{"formula": "Ba5As3", "sg": "#193", "case": "(0001) biaxial strain, ε∥ = +4.5%, ε⊥ = 0", "xc": "DFT-PBEsol", "DOS within ~0.4 eV of EF [states/eV per atom]": 0.528, "strain energy Es [meV atom⁻¹]": 39.32, "average of the two in-plane principal stresses (tension taken as positive) [GPa]": 3.419}
{"formula": "RhIn3", "sg": "#62", "case": "under an applied pressure of 4 GPa", "xc": "OFR2", "remark": "doubtful: it includes the strain energy of another functional's geometry", "enthalpy relative to the P42/mnm phase [meV atom⁻¹]": -19.41}
{"formula": "Sc2Co3In", "sg": "#194", "xc": "PET-OMat-S (machine-learned potential)", "remark": "doubtful: it relaxed to a cell whose proportions differ from the given one's by over 8%", "C44 [GPa]": 12.95, "Poisson's ratio (Hill)": 0.382, "longitudinal wave velocity of the polycrystalline aggregate [km s⁻¹]": 4.739, "isotropic aggregate VS [km s⁻¹]": 2.068, "θD^el [K]": 278.0}
{"formula": "ZrSn2Se6", "sg": "P-3m1", "xc": "rev-vdW-DF2", "volume per atom [Å3/atom]": 26.0}
{"formula": "Sc2V3Cu", "sg": "R-3m", "xc": "GAM", "volume per atom [Å3/atom]": 16.7}
{"formula": "cubic Laves phase PuAl2", "xc": "DFT-HSE06", "remark": "not the ground state", "volume per atom [Å3/atom]": 20.0}
{"formula": "PbBi2Te2Se2", "sg": "#10", "xc": "revTPSS", "orientationally averaged effective hole mass (harmonic average) [m_e]": 0.225}
{"formula": "InAl3STe5", "sg": "#8", "xc": "DD-r2SCANH", "theoretical electronic band gap [eV]": 1.75}
{"formula": "zinc diarsenide (ZnAs2)", "sg": "#33", "xc": "TASK", "orientationally averaged effective hole mass (harmonic average) [m_e]": 0.440, "measured": "ZnAs2 (monoclinic, P21/c): hole mass = 2.45 m_e"}
{"formula": "Ta3TiMn8Al4", "sg": "#221", "xc": "PBEsol+DMFT", "theoretical electronic band gap [eV]": 0.00}
{"formula": "PdNi2Cd", "sg": "#123", "xc": "DFT-r2SCAN", "longitudinal wave velocity of the polycrystalline aggregate [km s⁻¹]": 4.791, "isotropic aggregate VS [km s⁻¹]": 2.349, "θD^el [K]": 327.1}
{"formula": "Ti5Cd2", "sg": "C2/m", "xc": "DFT-r2SCAN", "volume per atom [Å3/atom]": 17.9}
{"formula": "C22H14", "sg": "P-1", "case": "at 1 GPa", "xc": "SCC-DFTB+LJ (tight binding)", "theoretical minimum direct band gap [eV]": 1.325, "measured": "C22H14 (P-1) at ambient pressure: optical gap = 1.84 eV (single crystal, 20 K, transmission EELS)"}
{"formula": "CuAgAl2Te4", "sg": "#1", "xc": "DFT-r2SCAN", "orientationally averaged effective hole mass (harmonic average) [m_e]": 0.307, "configurational energy (I-4 ordering taken as zero) [meV atom⁻¹]": 52.02}
{"formula": "C13H10P4O5", "sg": "#5", "xc": "HSE06+D3(BJ)", "theoretical electronic band gap [eV]": 3.01}
{"formula": "KTlC2O6", "sg": "R-3", "xc": "MACE-MPA-0+D3(BJ) (machine-learned potential)", "incompressibility [GPa]": 47}